Computed values

formula & space group & system & method & remark & result & experiment \\
\hline
copper vanadium oxide CuV$_2$O$_4$ & Fd$\bar{3}$m & - & TASK & not the ground state & density of states within about 0.4 eV of the Fermi level 0.667 states/eV per atom; spin polarisation near the Fermi level 99.99 %; largest spin moment on one atom 1.771 μB & - \\
In$_7$P$_2$As$_2$Sb$_3$ & I$\bar{4}$m2 & - & PET-MAD-S 1.6 (machine-learned potential) & without LO-TO splitting & highest zone-center phonon 295 cm-1 & - \\
Rh-Mg-In compound Rh$_2$MgIn & P4/mmm & - & hybrid DFT (HSE06) & without LO-TO splitting & highest zone-center phonon 313 cm-1 & - \\
SrCuGe$_2$Si & I4mm & - & hybrid DFT (HSE06) & doubtful: it includes the strain energy of another functional's geometry & formation energy -0.29 eV/atom & - \\
orthorhombic LaScO3 & Pnma & - & r2SCAN+SOC & - & volume 13.3 Å³/atom & volume = 13.31 Å³/atom (diffraction) \\
Sc3In2GaN6 & P3m1 & - & PET-OMat-S (machine-learned potential) & - & bulk modulus 132 GPa & - \\
magnesium scandium aluminum oxide Mg$_2$Sc$_3$AlO$_8$ & R$\bar{3}$m & - & DFT-PBEsol & - & static dielectric constant 13.4 & - \\
ordered CdPbSe$_{0.5}$Te$_{1.5}$ & R3m & lattice parameters set to Cd$_2$Hg$_2$SeTe$_3$ values & hybrid DFT (HSE06) & - & calculated smallest direct gap 1.478 eV & - \\
Y$_6$P$_3$TeSe$_2$ & C2/m & - & DFT-PBEsol & without LO-TO splitting & highest zone-center phonon 332 cm-1 & - \\
CrNb & Pm-3m & on the lattice of TiNb & DFT (LDA) & - & density of states within about 0.2 eV of the Fermi level 1.087 states/eV per atom; mean Fermi velocity 4.567 10⁵ m/s; largest spin moment on one atom 0.000 μB & - \\
CuAlBr4 & I-4 & - & PBEsol0 & - & bulk modulus 9 GPa & - \\
scandium aluminum gallium nitride Sc$_3$Al$_2$GaN$_6$ & P3m1 & - & PET-MAD-S 1.6 (machine-learned potential) & - & volume 12.5 Å³/atom & - \\
Ca-La-Ga compound CaLa$_2$Ga$_3$ & P4/mmm & uniaxially strained by +1.2% along [001] & hybrid DFT (HSE06) & - & density of states within about 0.2 eV of the Fermi level 0.579 states/eV per atom & - \\
HfMoSe₄ & #12 & - & rVV10 & - & volume 23.3 Å³/atom & - \\
LuAlB$_2$O$_6$ & R$\bar{3}$ & - & DFT-PBEsol & without LO-TO splitting & highest zone-center phonon 1242 cm-1 & - \\
Br$_3$F & Cmc2$_1$ & external pressure of 6 GPa & HSE06+BSE & - & binding energy of the lowest direct exciton 0.788 eV & - \\
PdAgC2 & P63/mmc & - & DFT (r2SCAN) & - & density 7.797 g/cm³; mean distance to the nearest neighbour 2.102 Å; lattice constant a 2.944 Å; lattice constant c 13.52 Å; mean distance from the C site to its 4 nearest neighbours 2.123 Å & - \\
SrN$_3$Cl & P2$_1$/m & - & hybrid DFT (HSE06) & - & calculated band gap 5.59 eV & - \\
scandium bismuth oxide Sc$_2$BiO$_2$ & I4/mmm & - & DFT-PBEsol & - & elastic constant C33 130.7 GPa; elastic constant C44 20.20 GPa; Poisson's ratio (Hill average) 0.305; longitudinal speed of sound in a polycrystal 4.533 km/s; transverse speed of sound in a polycrystal 2.399 km/s; elastic Debye temperature 312.1 K & - \\
Ca-La-Ir compound CaLa$_2$Ir & R3m & external pressure of 2 GPa & AM05 & - & calculated band gap 0.00 eV & - \\
ordered ZnS$_{0.6}$Te$_{0.4}$ & I$\bar{4}$m2 & - & HISS & - & calculated band gap 2.49 eV & - \\
Ir-Zn-Al-Ga compound Ir$_6$Zn$_3$AlGa$_2$ & Immm & - & r2SCAN+SOC & - & density of states within about 0.4 eV of the Fermi level 0.305 states/eV per atom; energy of mixing from Ir2ZnGa and Ir2ZnAl in the Fm-3m structure -1.439 meV/atom & - \\
Cs$_2$SrI$_3$Cl & Immm & - & DFT-PBEsol & - & electron effective mass 0.34 m_e & - \\
V-Pd compound V$_8$Pd & I4/mmm & external pressure of 3 GPa & HISS & - & density of states within about 0.2 eV of the Fermi level 0.681 states/eV per atom & - \\